Calculated properties

Ga1 In1 Se2 [P3m1], two-dimensional structure, 4-layer-thick film; PBE+D3(BJ); directional harmonic mean hole mass ⟨1/m_h*⟩⁻¹: 1.386 mₑ
Fe1 La1 Si1 [P4/nmm], (1 0 0) surface plane, 8.1 Å thin film; vdW-DF-C09 (remark: doubtful: it includes the strain energy of another functional's geometry); surface energy per unit area: 1.8 J m⁻²
β-RuP4, neutral ruthenium-on-phosphorus antisite defect (site 1 of 6), supercell size: 30 atoms, chemical potential limit: P-rich; DFT-r2SCAN (remark: doubtful: it includes the strain energy of another functional's geometry); formation enthalpy: 5.0 eV
monoclinic Ga2O3, (1 0 0) surface plane, 12.1 Å thin film; DFT-PBE; electron affinity χ: 5.1 eV; vs experimental value: electron affinity 4 eV (single crystal, (100) face, photoemission spectroscopy)
TiGe2O6 [C2]; SevenNet-0 (machine-learned potential); volume: 16 A^3/atom
Ga1 Mn2 Si1 [Pmn2_1]; DFT (LDA); net spin moment: 1.0 μB per atom
S6 Ti2 Zr1 [P-3m1], bromine incorporated on the sulfur sublattice (site 2 of 3), with 4.17% bromine; rev-vdW-DF2; lattice parameter a: 3.481 Å; unit cell dimension c: 17.28 Å; average bond length at the dopant site (3 nearest neighbors): 2.750 Å; relative change in mean atomic volume: 0.773 %
InGaTe2 [R-3m], (11-20) surface, 8.5 Å film; DFT-r2SCAN; density of states N(E) averaged over approximately E_F ± 0.2 eV: 0.351 states/eV per atom
Al1 Cl3 [C2/m]; HSE06@PBE; calculated lowest direct band-gap energy E_dir: 6.716 eV
Ti3WCN [Imm2], neutral C interstitial, 30-atom cell; DFT-PBE; maximum host-atom displacement: 0.090 Å
SiC [Cm]; MEAM (force field) (remark: doubtful: it relaxed to a cell whose proportions differ from the given one's by over 8%); volume: 9 A^3/atom; vs experimental value: SiC (R3m): volume 10.33 Å³/atom (diffraction)
Ge3 O8 Si1 [Cmmm], indium incorporated on the germanium sublattice (site 2 of 2), substitution level 1/6; PBEsol+D3(BJ); calculated widest gap in the density of states around E_F: 1.976 eV; calculated energy of the lowest unoccupied state relative to the highest occupied state: 0.000 eV
Ge1 Si1 W1 [Cm], (0 1 0) surface plane, 4.6 Å thin film; DFT-r2SCAN; calculated electronic band gap: 0.0 eV
Mg1 O6 Sn2 Zn1 [R3], bismuth incorporated on the tin sublattice (site 2 of 2), substitution level 1/8; DFT-PBEsol; lattice parameter a: 5.328 Å; unit cell dimension c: 14.12 Å; average bond length at the dopant site (6 nearest neighbors): 2.227 Å; relative change in mean atomic volume: 1.626 %
InGaAsP [Pmc21], (010) surface, 14.3 Å film; PW91; electron affinity χ: 4.2 eV
Al1 In1 O3 [R3]; DFT-r2SCAN; formation energy: -2.4 eV/atom
CsCl-type RuSi [Pm-3m]; DFT-PBE; volume: 13 A^3/atom
LaB12 [Fm-3m], (001) surface, 3.8 Å film; PBE+D3; density of states N(E) averaged over approximately E_F ± 0.2 eV: 0.183 states/eV per atom
Ge1 Sb2 Te4 [R3m], two-dimensional structure, 1-layer-thick film; DFT-HSE06 (remark: doubtful); ionization potential (IP): 5.5 eV
Cd5 Se1 Te4 [R3m]; DFT-PBEsol; lattice parameter a: 4.538 Å; unit cell dimension c: 55.48 Å; mass per unit volume: 5.797 g/cc; mean nearest-neighbour distance: 2.757 Å; smallest interatomic separation: 2.640 Å
ScGaAl6N8 [F-43m]; DFT-PBEsol; volume: 11 A^3/atom
In3GaSe3S [Pm], sheet, 1 layer; r2SCAN+rVV10; electron band mass: 0.20 mₑ
Ca8 Cl15 S1 [Cm], well-separated dopants; PBE+D3(BJ); minimum distance between the two sulfur atoms: 5.139 Å
Al3 As2 Ga1 P1 Sb1 [Amm2], neutral aluminum-site vacancy (next to 2 As, 1 P and 1 Sb), 32-atom simulation cell, with respect to the elemental phases; DFT-PBE; formation enthalpy: 2.7 eV